We ran HSE06@PBE on the (11-20) facet of MgSiN2 (magnesium silicon nitride) (space group R3m) (6.2 Å film) and found that its theoretical band gap is 2.9 eV. In experiments on bulk MgSiN2 (Pna21), the band gap is 5.6 eV (X-ray emission and absorption). We ran HSE06@PBE on CsRbO2 (space group Pmmn) and found that its theoretical band gap is 3.4 eV. When the (001) facet of HfO2 (hafnium(IV) oxide) (space group Pbca) (10.1 Å film) is calculated with GGA-PBEsol, the theoretical band gap is 3.2 eV. In experiments on bulk HfO2 (phase not stated), the band gap is 5.8 eV (approximate value). When a sheet of SnSiS2Se2 (space group Pm) (2 layers) is calculated with HSE, the theoretical band gap is 0.8 eV. When Pb2SSe (space group P4/mmm) is calculated with DFT-LDA, the theoretical band gap is 0.0 eV. Measurements on PbS0.5Se0.5 (alloy, Fm-3m) find a band gap of 0.33 eV (300 K). When the (100) facet of AuCuSn8 (space group C222) (9.7 Å film) is calculated with r²SCAN, the theoretical band gap is 0.0 eV. We ran r2SCAN+rVV10 on a sheet of ZrS2 (space group P63mc) (3 layers) and found that its theoretical band gap is 1.3 eV. Experimentally, bulk ZrS2 (P-3m1) has a band gap of 1.82 eV. We ran HSE06@PBE on CaMgGe4O10 (space group P1) and found that its theoretical band gap is 4.5 eV. When tetragonal Na3PS4 (space group P-421c) is calculated with r2SCAN+D3(BJ), the theoretical band gap is 2.6 eV. Experiment gives Na3PS4 (P-421c) a band gap of 4.05 eV (powder, UV-vis diffuse reflectance). We ran DFT-LDA on a sheet of WMoS4 (space group Pmma) (4 layers) and found that its theoretical band gap is 0.9 eV. When WMoS4 (alloy, P63/mmc) is measured, the band gap is 2.2 eV (1 layer, 300 K, scanning tunnelling spectroscopy). We ran DFT-LDA on the (111) surface of vacancy-ordered double perovskite Rb2SnBr6 (space group Fm-3m) (6.4 Å film) and found that its theoretical band gap is 1.3 eV. When a sheet of ZrSnSe4 (space group P2/m) (1 layer) is calculated with PBE+D3(BJ), the theoretical band gap is 0.0 eV. We ran revPBE on the (110) facet of LaSO (space group Cmce) (5.4 Å film) and found that its theoretical band gap is 2.3 eV. Experiment gives LaSO (Cmce) an optical gap of 2.56 eV (the onset of absorption within the sulphur pairs, at an unstated temperature, by diffuse reflectance, on a powder). We ran HSE06@PBE on a sheet of MoSSe (space group Cm) (3 layers) and found that its theoretical band gap is 1.5 eV. When MoSSe (P3m1) is measured, the optical gap is 1.68 eV (film, 1 layer, photoluminescence). When the (010) facet of FeCo2Pt (space group C2/m) (7.7 Å film) is calculated with r²SCAN, the theoretical band gap is 0.0 eV. We ran GGA-PBE on PdNiGe2 (space group Pmm2) and found that its theoretical band gap is 0.0 eV.